DFT results

Q: What does rVV10 give for bcc argon (Im3̄m) (remark: doubtful: two programs disagree under rVV10)?
A: The volume per atom is 35.3 Å3/atom.

Task: estimate the PET-OMAD-S (machine-learned potential) result for VRh (Pmma).
Answer: volume per atom 13.2 Å3/atom
Experimentally, VRh (P4/mmm) has a volume of 13.58 Å³/atom (diffraction).

Task: estimate the SevenNet-0 (machine-learned potential) result for monoclinic ordered K₁.₇₅Li₁.₂₅SbO₄ (P2).
Answer: volume per atom 15.2 Å3/atom

Task: estimate the r²SCAN result for rhombohedral GaO₆ScY₂ (R3̄).
Answer: volume per atom 11.9 Å3/atom

Task: estimate the MACE-MPA-0 (machine-learned potential) result for rhombohedral BaTiO3 (R3m).
Answer: volume per atom 13.5 Å3/atom
In the lab, it shows a volume of 12.83 Å³/atom (diffraction).

Q: What does TM give for tetragonal ordered Mo₀.₅W₀.₅Si₂ (P4/nmm) (under biaxial strain of +1% in the (001) plane)?
A: The volume per atom is 13.5 Å3/atom.

Task: estimate the PET-OMat-S (machine-learned potential) result for orthorhombic Ag₆AlTi (Pmm2).
Answer: volume per atom 17.2 Å3/atom

Task: estimate the vdW-DF3-opt2 result for cubic FeSi (iron monosilicide) (Pm3̄m).
Answer: volume per atom 10.3 Å3/atom